Computed values

Task: estimate the PBEsol result for Ag3TeSe4 in Cmmm, #65 (uniaxial [001] strain of -1%).
Answer: volume 21 Å³/atom

Task: estimate the SevenNet-l3i5 (machine-learned potential) result for Nb3WPt8 in Immm, #71.
Answer: volume 16 Å³/atom

Q: What does rev-vdW-DF2 give for PbSiC2 in Pmm2, #25 (pressure: 1 GPa)?
A: The volume is 15 Å³/atom.

Q: What does PET-OMat-S+D3(BJ) (machine-learned potential) give for In3GaTe2Se2 in R3m (+2.4% biaxial strain in the (0001) plane)?
A: The volume is 32 Å³/atom.

Task: estimate the MACE-MPA-0 (machine-learned potential) result for AcOH in R-3m, #166.
Answer: volume 18 Å³/atom

Task: estimate the r²SCAN result for Cu2ZnSiS2Se2 in Fmm2, #42 (pressure: 4 GPa).
Answer: volume 19 Å³/atom

Task: estimate the r²SCAN result for ZrSiC2 in P3m1, #156.
Answer: volume 13 Å³/atom

Q: What does PET-OMat-S (machine-learned potential) give for MnBSn in P21/m, #11?
A: The volume is 14 Å³/atom.

Q: What does PBEsol give for InSb in Cmcm, #63 (-1% biaxial strain parallel to (100))?
A: The volume is 27 Å³/atom.
When unstrained InSb (F-43m) is measured, the volume is 34.12 Å³/atom (diffraction).

Q: What does PBEsol give for Al6Si5 in R-3c, #167 (pressure: 10 GPa)?
A: The volume is 17 Å³/atom.

Q: What does MACE-MPA-0 (machine-learned potential) give for SmNi3B2 in P6/mmm, #191 (remark: doubtful: it relaxed to a cell whose proportions differ from the given one's by over 8%)?
A: The volume is 11 Å³/atom.

Task: estimate the LDA result for Cu2CrGaO4 in P-3m1 (spins parallel).
Answer: volume 10 Å³/atom